Computed values

As measured, NaAg3O2 (Ibam) has a volume of 16.00 Å³/atom (diffraction). GGA-PBE gives orthorhombic NaAg3O2 (Ibam) an average volume per atom of 16.6 Å³ per atom.
r2SCAN+rVV10 gives monoclinic K3Ac2Te4I (P21/m) an average volume per atom of 49.3 Å³ per atom.
r2SCAN+U gives NiCr3O6 (P1) an average volume per atom of 9.6 Å³ per atom.
r2SCAN+rVV10 gives orthorhombic NiV2Br6 (Pnnm) an average volume per atom of 23.5 Å³ per atom.
GGA-PBE predicts that TmNiB2 (Pnma) has an average volume per atom of 11.4 Å³ per atom.
r²SCAN predicts that LaYPd6 (P4/mmm) has an average volume per atom of 17.9 Å³ per atom.
r²SCAN predicts that trigonal TlAl2AsO6 (P312) has an average volume per atom of 13.9 Å³ per atom.
r2SCAN+rVV10 predicts that trigonal Ta2NbB3S2 (P3m1) has an average volume per atom of 13.6 Å³ per atom.